[GW (G0W0 from r2SCAN)] Sr2NH (No. 164): calculated energy band gap = 2.5 eV
[vdW-DF3-opt2] RbNaS (No. 129), lattice parameters set to CsNaS values: calculated energy band gap = 2.0 eV
[r²SCAN] Fr2Rb6Te3Se (No. 42): calculated energy band gap = 1.9 eV
[r²SCAN] Zr2Ge (No. 140): calculated energy band gap = 0.0 eV
[SCAN+rVV10] TiIr2Cu (No. 123): calculated energy band gap = 0.0 eV
[HSE06] cubic antiperovskite Sr3NSb: calculated energy band gap = 0.9 eV; vs observed: band gap 1.15 eV (powder, diffuse reflectance)
[HSE06] HfIn (No. 11): calculated energy band gap = 0.0 eV
[HSE06] Li2SiF6 (P-31m), on the lattice of Li2TiF6: calculated energy band gap = 10.4 eV
[HSE06] HfZr2TiN2 (No. 38): calculated energy band gap = 0.0 eV
[HSE06] BaTiN2 (No. 129): calculated energy band gap = 1.7 eV
[HSE06] Zn4HgTe5 (No. 160), lattice parameters set to Cd4HgTe5 values: calculated energy band gap = 0.7 eV
[WC] Mg2YSi2 (No. 123), ε_biax = +0.8% in the (001) plane: calculated energy band gap = 0.0 eV
[evGW0@PBEsol] Al2H5F (No. 5): calculated energy band gap = 5.6 eV
[HSE06] SnHfS2Se2 (No. 156): calculated energy band gap = 1.3 eV
[evGW@r2SCAN] Mg6ZrS8 (Fm-3m): calculated energy band gap = 4.1 eV
[HISS+SOC] Au5AgZn (No. 123): calculated energy band gap = 0.0 eV
[HSE06] Hg2Al (No. 11), lattice parameters set to Ag2Al values: calculated energy band gap = 0.0 eV
[revM11] Pb2HfSe4 (I4/mmm): calculated energy band gap = 5.2 eV
[PBEsol] HfMoGe (No. 62), under uniaxial strain of +1.5% in the [010] direction, other dimensions fixed: calculated energy band gap = 0.0 eV
[PBEsol+SOC] AcZn2PN4 (I-42m), +2.25% biaxial strain in the (100) plane: calculated energy band gap = 1.2 eV
[B3LYP] cubic NO2 (No. 204): calculated energy band gap = 4.7 eV
[HSE12s] RhBiSe (No. 198), under an applied pressure of 10 GPa: calculated energy band gap = 0.8 eV
[r2SCAN+rVV10] SiTeH2 (Cm) (remark: doubtful: it relaxed to a cell whose proportions differ from the given one's by over 8%): calculated energy band gap = 1.9 eV
[HSE06] Gd3MoO6 (No. 148) (remark: doubtful: the run may have ended in a false, metastable or unconverged electronic or spin state): calculated energy band gap = 1.7 eV
[PBEsol] MgGaTlSe2Te2 (C2), +1.5% shear strain between [001] and [010]: calculated energy band gap = 0.3 eV
[HSE06] AgIn3 (No. 123): calculated energy band gap = 0.0 eV
[r²SCAN] CdZn2Se3 (No. 156), under an applied pressure of 4.5 GPa: calculated energy band gap = 1.5 eV
[QSGW] Na2TiTeO6 (No. 146): calculated energy band gap = 6.4 eV
[PBEsol] GeSi7 (Cm), -1.6% biaxial strain in the (001) plane: calculated energy band gap = 0.3 eV
[DD-PBE0] MgHgTe2 (No. 31), under an applied pressure of 4 GPa: calculated energy band gap = 1.6 eV
[r²SCAN] MoCo4Rh2Ga (No. 123): calculated energy band gap = 0.0 eV
[LDA] GaAl2B2N5 (No. 8): calculated energy band gap = 3.0 eV